{"formula": "orthorhombic ordered In₀.₂Al₀.₈Sb₀.₂As₀.₈", "sg": "Imm2, no. 44", "case": "at a pressure of 6 GPa", "xc": "r²SCAN+D4", "remark": "without LO-TO splitting", "highest-frequency Γ mode without LO–TO splitting [cm-1]": 398}
{"formula": "cubic W₂VNb", "sg": "F-43m, no. 216", "xc": "PET-OMAD-S (machine-learned potential)", "remark": "without LO-TO splitting", "highest-frequency Γ mode without LO–TO splitting [cm-1]": 266}
{"formula": "monoclinic ordered In₀.₇₅Al₀.₂₅Sb₀.₅As₀.₅", "sg": "C2, no. 5", "case": "at a pressure of 2 GPa", "xc": "DFT (PBEsol)", "remark": "without LO-TO splitting", "highest-frequency Γ mode without LO–TO splitting [cm-1]": 349}
{"formula": "Sr2Mg2PdPtSi4", "sg": "C222", "case": "+0.75% biaxial strain in the (100) plane", "xc": "PET-OMat-S (machine-learned potential)", "remark": "without LO-TO splitting", "highest-frequency Γ mode without LO–TO splitting [cm-1]": 370}
{"formula": "cubic Co₄NbSc", "sg": "F-43m, no. 216", "case": "+2% (110) biaxial strain, out-of-plane dimension fixed", "xc": "hybrid DFT (HSE06)", "remark": "without LO-TO splitting", "highest-frequency Γ mode without LO–TO splitting [cm-1]": 321}
{"formula": "triclinic Bi₄MgO₈", "sg": "P-1, no. 2", "case": "+2% (001) biaxial strain, out-of-plane dimension fixed", "xc": "DFT (r2SCAN)", "remark": "without LO-TO splitting", "highest-frequency Γ mode without LO–TO splitting [cm-1]": 543}
{"formula": "monoclinic ZrSnSi₂O₇", "sg": "C2, no. 5", "xc": "DFT (r2SCAN)", "remark": "without LO-TO splitting", "highest-frequency Γ mode without LO–TO splitting [cm-1]": 1027}
{"formula": "tetragonal InMoHf₂", "sg": "P4/mmm, no. 123", "case": "at a pressure of 2 GPa", "xc": "PET-OMat-S (machine-learned potential)", "remark": "without LO-TO splitting", "highest-frequency Γ mode without LO–TO splitting [cm-1]": 192}
{"formula": "tetragonal IrRuW₂", "sg": "I4/mmm, no. 139", "xc": "SevenNet-l3i5 (machine-learned potential)", "remark": "without LO-TO splitting", "highest-frequency Γ mode without LO–TO splitting [cm-1]": 162}
{"formula": "tetragonal Cu₃AuNi₂", "sg": "P4/mmm, no. 123", "xc": "MACE-MPA-0 (machine-learned potential)", "remark": "without LO-TO splitting", "highest-frequency Γ mode without LO–TO splitting [cm-1]": 230}
{"formula": "orthorhombic Hf₃CO₂", "sg": "Immm, no. 71", "case": "(001) in-plane biaxial strain of +1%", "xc": "DFT (r2SCAN)", "remark": "without LO-TO splitting", "highest-frequency Γ mode without LO–TO splitting [cm-1]": 705}
{"formula": "tetragonal BaNaSF", "sg": "P4/nmm, no. 129", "case": "ε_[001] = +3.6%, uniaxial", "xc": "r²SCAN+D3(BJ)", "remark": "without LO-TO splitting", "highest-frequency Γ mode without LO–TO splitting [cm-1]": 326}
{"formula": "hexagonal AlNaAsH", "sg": "P6₃mc, no. 186", "case": "at a pressure of 3 GPa", "xc": "hybrid DFT (HSE06)", "remark": "without LO-TO splitting", "highest-frequency Γ mode without LO–TO splitting [cm-1]": 1723}
{"formula": "Hg6ZnS2Se5", "sg": "R3m", "case": "+3.38% shear strain between [0001] and [1-100]", "xc": "DFT (r2SCAN)", "remark": "without LO-TO splitting", "highest-frequency Γ mode without LO–TO splitting [cm-1]": 259}
{"formula": "In2Ga2PAs3", "sg": "Pmm2", "xc": "DFT (r2SCAN)", "remark": "without LO-TO splitting", "highest-frequency Γ mode without LO–TO splitting [cm-1]": 331}
{"formula": "orthorhombic Ag₄PdRh", "sg": "Pmmm, no. 47", "xc": "SevenNet-0 (machine-learned potential)", "remark": "without LO-TO splitting", "highest-frequency Γ mode without LO–TO splitting [cm-1]": 181}
{"formula": "monoclinic ordered YTa₀.₅Nb₀.₅Se₄", "sg": "C2, no. 5", "xc": "DFT (r2SCAN)", "remark": "without LO-TO splitting", "highest-frequency Γ mode without LO–TO splitting [cm-1]": 277}
{"formula": "monoclinic La₆As₂SbBi₃", "sg": "C2/m, no. 12", "case": "at a pressure of 1.5 GPa", "xc": "PET-MAD-S 1.6 (machine-learned potential)", "remark": "without LO-TO splitting", "highest-frequency Γ mode without LO–TO splitting [cm-1]": 146}
{"formula": "tetragonal niobium monoarsenide", "sg": "I4₁md, no. 109", "case": "(100) in-plane biaxial strain of +2.4%", "xc": "BLYP", "remark": "without LO-TO splitting", "highest-frequency Γ mode without LO–TO splitting [cm-1]": 234, "expt.": "unstrained NbAs (body-centred tetragonal, non-centrosymmetric (C4v), I41md): highest zone-centre phonon 275 cm⁻¹ (single crystal, 300 K, Raman spectroscopy)"}
{"formula": "tetragonal PdNb₆Ta", "sg": "I4/mmm, no. 139", "xc": "hybrid DFT (HSE06)", "remark": "without LO-TO splitting", "highest-frequency Γ mode without LO–TO splitting [cm-1]": 244}
{"formula": "Ta3Ir5", "sg": "Amm2", "case": "at 3 GPa", "xc": "DFT (PBEsol)", "remark": "without LO-TO splitting", "highest-frequency Γ mode without LO–TO splitting [cm-1]": 218}
{"formula": "hexagonal Ga₃NiPt₂Y₃", "sg": "P-62m, no. 189", "xc": "PET-OMat-S (machine-learned potential)", "remark": "without LO-TO splitting", "highest-frequency Γ mode without LO–TO splitting [cm-1]": 197}
{"formula": "orthorhombic ordered Sr₀.₅Ca₀.₅ZrO₃", "sg": "Imm2, no. 44", "case": "cell parameters taken from SrCaTi₂O₆", "xc": "MACE-MPA-0 (machine-learned potential)", "remark": "without LO-TO splitting", "highest-frequency Γ mode without LO–TO splitting [cm-1]": 920}
{"formula": "orthorhombic ScBa₂O₃", "sg": "Immm, no. 71", "case": "ε_[001] = +0.75%, uniaxial", "xc": "DFT (PBEsol)", "remark": "without LO-TO splitting", "highest-frequency Γ mode without LO–TO splitting [cm-1]": 451}